Simulation summary

Pd3Zn2In (space group P4/mmm), -1.2% uniaxial strain along [100] | r2SCAN meta-GGA | average volume per atom: 15.2 Å³/atom
tetragonal FePt₂Ag (space group P4/mmm) | DFT (PBEsol) | lowest optical-branch frequency at the BZ center (negative for an imaginary mode): 79.50 cm-1
rhombohedral AgCN (silver(I) cyanide) (space group R3m), biaxial ε∥ = -1%, (11-20) plane | rev-vdW-DF2 | conduction-band effective mass: 0.60 m_e
orthorhombic Ca₂CdPSb (space group Cmc2₁), +1% [100] uniaxial strain | DFT (PBEsol) | average volume per atom: 26.0 Å³/atom
orthorhombic Mn₃Ir₁₃ (space group Amm2) | HSE06 hybrid DFT (remark: not the ground state) | calculated electronic band gap: 0.00 eV
monoclinic FePdNi₄ (space group C2/m) | DFT (PBEsol) | magnetic moment per atom: 0.93 Bohr magnetons per atom
tetragonal CdBeTiSe₄ (space group I-4) | DFT-LDA | formation energy from the elements: -0.69 eV per atom
triclinic C₁₄H₈Fe₂N₆O₄S₄ (space group P-1) | DFT-LDA (remark: doubtful) | orientationally averaged effective hole mass (harmonic average): 4.591 m_e
FeCo2Sn (space group P4/mmm), +1.6% biaxial strain in the (001) plane | optPBE-vdW | average volume per atom: 13.8 Å³/atom
α-GeSe (space group Pnma), +3% biaxial strain in the (001) plane, other dimensions held | r2SCAN+rVV10 | calculated Eg^dir: 1.242 eV [experiment: unstrained GeSe (Pnma): smallest direct gap 1.15 eV (single crystal, room-temperature absorption)]
monoclinic C₁₆H₂₈CuN₂O₂ (space group C2/c), biaxial ε∥ = -0.75%, (100) plane | mBEEF | magnetic moment per atom: 0.02 Bohr magnetons per atom
tetragonal Zn₄O₃S (space group I-42m), -1.6% [110] uniaxial strain | optB88-vdW | conduction-band effective mass: 0.15 m_e
tetragonal PuRh₂Si₂ (space group I4/mmm), biaxial ε∥ = +3%, (100) plane | DFT (PBEsol) (remark: not the ground state) | magnetic moment per atom: 1.07 Bohr magnetons per atom
monoclinic VAg₂ (space group C2/m) | PET-OMat-S (machine-learned potential) | formation energy from the elements: 0.34 eV per atom
RaCr2Bi2 (space group I4/mmm), at 2 GPa | r2SCAN meta-GGA | average volume per atom: 28.9 Å³/atom
cubic VCoSi (space group F-43m) | WC | orientationally averaged effective hole mass (harmonic average): 0.675 m_e
orthorhombic Mo₃Pt₅ (space group Pbam) | SevenNet-0 (machine-learned potential) | VRH shear modulus G: 59.36 GPa | VRH-averaged elastic modulus E: 165.0 GPa | relative total energy (P4/mmm phase taken as zero): 53.69 meV per atom | Poisson's ratio (Voigt–Reuss–Hill average): 0.390 | speed of sound (longitudinal, polycrystalline): 4.420 km/s | transverse wave speed cT in a polycrystalline solid: 1.878 km/s
tetragonal V₄FeTe₄ (space group I4/m) | mBEEF | maximum atom-resolved spin moment: 2.167 μ_B
triclinic ZnAl₂S₂TeSe (space group P1) | PBEsol+D3(BJ) | calculated Eg^dir: 2.134 eV
rhombohedral NiCu₄Al₂ (space group R-3m) | r2SCAN meta-GGA | average volume per atom: 12.2 Å³/atom
Cd6Ni (space group R-3) | PBEsol+DMFT | long-time d-shell moment in the paramagnet (maximum over sites): 0.048 μ_B | largest unscreened (instantaneous) d-shell local moment: 0.897 μ_B | quasiparticle mass renormalization: 1.138
KHfS2 (space group R-3m) | DFT-LDA | DOS near EF (about ±0.2 eV): 0.348 states/eV per atom | mean Fermi velocity ⟨vF⟩: 5.971 10⁵ m/s | VRH shear modulus G: 44.13 GPa | VRH-averaged elastic modulus E: 109.8 GPa | C11: 137.3 GPa | C12: 34.64 GPa
tetragonal HfNiC₂ (space group P4/nmm) | r2SCAN meta-GGA | DOS near EF (about ±0.2 eV): 0.267 states/eV per atom | VRH shear modulus G: 119.3 GPa | VRH-averaged elastic modulus E: 308.5 GPa | C11: 396.5 GPa | C12: 188.3 GPa | C13: 132.1 GPa
trigonal ordered MgS₀.₆₂₅Se₀.₂₅Te₀.₁₂₅ (space group P3m1) | PET-OMat-S (machine-learned potential) | VRH shear modulus G: 17.07 GPa | VRH-averaged elastic modulus E: 45.76 GPa | C11: 71.60 GPa | C12: 38.19 GPa | C13: 31.72 GPa | C33: 82.61 GPa
tetragonal Sb₂InSn (space group P4/mmm), biaxial ε∥ = -1%, (001) plane | DFT (PBEsol) (remark: doubtful) | strain energy Es: 2.875 meV per atom
rhombohedral Sb₃Se₄ (space group R-3m), -3.6% [11-20] uniaxial strain | r2SCAN+D3(BJ) | DOS near EF (about ±0.2 eV): 0.254 states/eV per atom | strain energy Es: -5.283 meV per atom | axial stress under uniaxial loading (tensile positive): 0.996 GPa
orthorhombic C₁₀H₆As₄O₄ (space group Fmmm) | r2SCAN+D3(BJ) | lattice constant b: 11.88 Å | c: 18.25 Å | density: 2.302 g/cm^3 | average nearest-neighbor distance: 1.272 Å
tetragonal Ba₂Cu₂NiO₂Se₂ (space group I4/mmm) | MS1 (remark: doubtful: it includes the strain energy of another functional's geometry) | formation energy from the elements: -1.35 eV per atom
orthorhombic ordered Sn₀.₃Ge₀.₄Si₀.₃ (space group Imm2) | PET-OMAD-S (machine-learned potential) | average volume per atom: 25.2 Å³/atom
trigonal Cd₃SSe₂ (space group P3m1) | r2SCAN meta-GGA | orientationally averaged effective hole mass (harmonic average): 0.302 m_e
CaSbO3 (space group R-3), on the lattice of CaBiO3 | r2SCAN+D3(BJ) | conduction-band effective mass: 0.47 m_e
monoclinic ZnSn₂O₅ (space group C2/c), in the unit cell of ZnGe₂O₅ | GW (G₀W₀@r2SCAN) | calculated Eg^dir: 3.726 eV